DFT results

formula & symmetry & functional & remark & result & lab value \\
\hline
C12H11N3O3 & P-1, triclinic & HSE06 & - & theoretical direct band gap 2.87 eV; theoretical fundamental gap including spin–orbit effects 2.84 eV & - \\
TmDyK2Te4 & P2/m, monoclinic & r²SCAN+rVV10 & 4f levels left out & theoretical direct band gap 1.57 eV; theoretical fundamental gap including spin–orbit effects 1.26 eV; theoretical lowest direct bandgap including spin-orbit interaction 1.26 eV & - \\
MnHAsO4·H2O & P21 & HSE06 & - & theoretical direct band gap 4.11 eV & - \\
AtI (astatine iodide) & Cmcm, orthorhombic & HSE06 & - & theoretical direct band gap 2.08 eV; theoretical fundamental gap including spin–orbit effects 1.39 eV; theoretical lowest direct bandgap including spin-orbit interaction 1.94 eV & - \\
InIr2Nb2Sb & I-42d, tetragonal & GW (G0W0 from r²SCAN) & - & theoretical direct band gap 0.72 eV; Z factor at the valence band edge 0.78; quasiparticle weight at the conduction band minimum 0.74; theoretical fundamental gap including spin–orbit effects 0.72 eV; theoretical lowest direct bandgap including spin-orbit interaction 0.75 eV & - \\
AgK5O2Te & P4/mmm, tetragonal & HSE06 & - & theoretical direct band gap 2.83 eV; theoretical fundamental gap including spin–orbit effects 2.49 eV; theoretical lowest direct bandgap including spin-orbit interaction 2.66 eV & - \\
Fe2Ba3O5Br2 & I213, cubic & HSE06 & - & theoretical direct band gap 4.48 eV & - \\
AmBe2Si2O7 & Pmn21, orthorhombic & HSE06 & - & theoretical direct band gap 2.72 eV; theoretical fundamental gap including spin–orbit effects 2.02 eV & - \\
Sn4Ba3P6 & P21/m, monoclinic & HSE06 & - & theoretical direct band gap 1.27 eV; theoretical fundamental gap including spin–orbit effects 1.27 eV; theoretical lowest direct bandgap including spin-orbit interaction 1.27 eV & - \\
Rb2NaAlSb2 & Ibam & HSE06 & - & theoretical direct band gap 1.88 eV; theoretical fundamental gap including spin–orbit effects 1.60 eV; theoretical lowest direct bandgap including spin-orbit interaction 1.82 eV & - \\
Ag2Te (silver telluride) & P-3m1, trigonal & HSE06 & - & theoretical direct band gap 0.49 eV; theoretical fundamental gap including spin–orbit effects 0.29 eV; theoretical lowest direct bandgap including spin-orbit interaction 0.29 eV & Ag2Te (P21/c): band gap = 0.06 eV \\
TiY2Te4 & C2/m, monoclinic & HSE06 & - & theoretical direct band gap 1.46 eV; theoretical fundamental gap including spin–orbit effects 1.08 eV & - \\